Computed values

When TaW5Mo2 [#6] (+2% isotropic strain within the (010) plane) is calculated with DFT-r2SCAN, the density of states within about 0.2 eV of the Fermi level is 0.394 states/eV per atom.
We ran DFT-r2SCAN on ZrTiN2 [#187] (P-6m2 starting geometry) and found that its density of states within about 0.2 eV of the Fermi level is 0.278 states/eV per atom.
We ran optB88-vdW on TaReS4 [#187] and found that its density of states within about 0.2 eV of the Fermi level is 0.715 states/eV per atom, its shear modulus (Hill average) is 25.82 GPa, its Young's modulus (Hill average) is 67.64 GPa, its elastic constant C11 is 162.5 GPa, its elastic constant C12 is 98.21 GPa and its elastic constant C13 is 6.48 GPa.
We ran r²SCAN+rVV10 on B2 RuAl [Pm-3m] and found that its density of states within about 0.2 eV of the Fermi level is 0.753 states/eV per atom, its mean Fermi velocity is 5.844 10⁵ m/s, its shear modulus (Hill average) is 120.0 GPa, its Young's modulus (Hill average) is 306.3 GPa, its elastic constant C11 is 354.2 GPa and its elastic constant C12 is 165.7 GPa. Measurements on it find a shear modulus of 106 GPa (polycrystal, experimental column of Table 8) and a Young's modulus of 267 GPa (B2).
We ran DFT-r2SCAN on Sn5C4Ge [#160] and found that its density of states within about 0.2 eV of the Fermi level is 0.294 states/eV per atom.
We ran DFT-PBEsol on ZrOSe [#119] (at the lattice parameters of ZrOS) and found that its density of states within about 0.2 eV of the Fermi level is 0.081 states/eV per atom.
When HfNi2Si2 [I4/mmm] is calculated with DFT-PBE, the density of states within about 0.2 eV of the Fermi level is 0.518 states/eV per atom.
We ran DFT-PBEsol on MgCu2-type ScAl2 and found that its density of states within about 0.2 eV of the Fermi level is 0.616 states/eV per atom and its melting point is 1639 K. Experiment gives ScAl2 (Fd-3m) a melting point of 1693 K.
We ran WC on L12 TaIr3 (+1.5% isotropic strain within the (001) plane) and found that its density of states within about 0.2 eV of the Fermi level is 0.384 states/eV per atom and its mean Fermi velocity is 5.928 10⁵ m/s.
When CoPtNiSi6 [#156] is calculated with DFT-r2SCAN, the density of states within about 0.2 eV of the Fermi level is 0.155 states/eV per atom.
We ran DFT-PBEsol on Cs2AgAlH6 [Fm-3m] and found that its density of states within about 0.2 eV of the Fermi level is 0.044 states/eV per atom.
We ran PW91+SOC on In3SbBi2 [P3m1] (remark: doubtful) and found that its density of states within about 0.2 eV of the Fermi level is 0.087 states/eV per atom.
We ran DFT-PBE on TiSSe [#10] (at the lattice parameters of HfSSe) (remark: doubtful) and found that its density of states within about 0.2 eV of the Fermi level is 0.175 states/eV per atom.
When InTiO3 [#221] is calculated with DFT (LDA), the density of states within about 0.2 eV of the Fermi level is 0.273 states/eV per atom.
We ran SCAN on CsCl-type AuMg and found that its density of states within about 0.2 eV of the Fermi level is 0.261 states/eV per atom and its mean Fermi velocity is 14.23 10⁵ m/s.
We ran r²SCAN+D3(BJ) on AuCdSb [#216] and found that its density of states within about 0.2 eV of the Fermi level is 0.266 states/eV per atom and its mean Fermi velocity is 9.078 10⁵ m/s.
When Pb2SnTiS6 [#25] is calculated with DFT-r2SCAN, the density of states within about 0.2 eV of the Fermi level is 0.073 states/eV per atom.
We ran DFT-PBEsol on W2CoCu [#123] and found that its density of states within about 0.2 eV of the Fermi level is 0.950 states/eV per atom and its mean Fermi velocity is 3.853 10⁵ m/s.
We ran DFT-PBEsol on Hf4CN3 [#65] (under uniaxial strain of +1.5% in the [010] direction, other dimensions fixed) and found that its density of states within about 0.2 eV of the Fermi level is 0.244 states/eV per atom, its energy relative to the unstrained cell is 4.657 meV/atom and its uniaxial stress, positive in tension is 8.307 GPa.
When SnAs2Te4 [#119] (at the lattice parameters of SnSb2Te4) is calculated with DFT (LDA), the density of states within about 0.2 eV of the Fermi level is 0.764 states/eV per atom.
When WCu [Pmma] is calculated with DFT-r2SCAN, the density of states within about 0.2 eV of the Fermi level is 0.557 states/eV per atom and the mean Fermi velocity is 4.888 10⁵ m/s.
When ZnCo2Ge [Fm-3m] (on the lattice of FeCo2Ge) is calculated with DFT-PBE, the density of states within about 0.2 eV of the Fermi level is 0.654 states/eV per atom, the mean Fermi velocity is 2.585 10⁵ m/s and the largest spin moment on one atom is 0.035 μB.
We ran PBE+SOC on InGaBi2 [P-4m2] (on the lattice of InGaSb2) (remark: doubtful) and found that its density of states within about 0.2 eV of the Fermi level is 0.096 states/eV per atom.
When BaCd [Pm-3m] is calculated with DFT (LDA), the density of states within about 0.2 eV of the Fermi level is 0.692 states/eV per atom, the mean Fermi velocity is 6.539 10⁵ m/s, the Drude plasma energy (mean over directions) is 4.901 eV and the resistivity times mean free path, ρλ (mean over directions) is 14.20 10⁻¹⁶ Ω m².
When GeSi4C4Sn [#44] ((001)-plane biaxial strain: +3%, cell clamped out of plane) is calculated with DFT-PBE (remark: doubtful: the k-mesh, or the interpolation on it, may be too coarse), the density of states within about 0.2 eV of the Fermi level is 0.140 states/eV per atom.
When Ni3Sn2In2 [C2/m] is calculated with DFT-PBEsol, the density of states within about 0.2 eV of the Fermi level is 0.447 states/eV per atom.
We ran DFT-PBEsol on RhCu [#51] (under uniaxial strain of +2.4% in the [010] direction, other dimensions fixed) and found that its density of states within about 0.2 eV of the Fermi level is 1.322 states/eV per atom, its mean Fermi velocity is 2.490 10⁵ m/s, its spin polarisation near the Fermi level is -13.15 % and its largest spin moment on one atom is 0.658 μB.
We ran rev-vdW-DF2 on AuPb2Sn2 [#37] and found that its density of states within about 0.2 eV of the Fermi level is 0.530 states/eV per atom.
We ran DFT (LDA) on CaF2-type CoSi2 (+3% [111] uniaxial strain) and found that its density of states within about 0.2 eV of the Fermi level is 0.344 states/eV per atom, its mean Fermi velocity is 7.376 10⁵ m/s, its energy relative to the unstrained cell is 7.710 meV/atom and its uniaxial stress, positive in tension is 6.608 GPa.
We ran AM05 on MnMoN2 [#194] and found that its density of states within about 0.2 eV of the Fermi level is 0.443 states/eV per atom and its largest spin moment on one atom is 1.902 μB.
When TiNbN2 [#123] (-1% [100] uniaxial strain) is calculated with rVV10, the density of states within about 0.2 eV of the Fermi level is 0.498 states/eV per atom, the mean Fermi velocity is 7.366 10⁵ m/s and the uniaxial stress, positive in tension is -2.817 GPa.
We ran DFT-PBE on Li2AgAl [#216] and found that its density of states within about 0.2 eV of the Fermi level is 0.327 states/eV per atom and its mean Fermi velocity is 9.894 10⁵ m/s.